Compound, Space group, Functional, Volume per atom [Å3/atom], observed
Cs2KInP2, "Ibam, No. 72", HSE06, 35.1, -
Gd2O3, Ia-3, HSE06, 15.8, "volume 15.80 Å³/atom (293 K, diffraction)"
MgFeGa2, "Pnma, No. 62", r2SCAN, 15.8, -
Hf3Te2S4, "P-3m1, No. 164", r2SCAN+rVV10, 24.9, -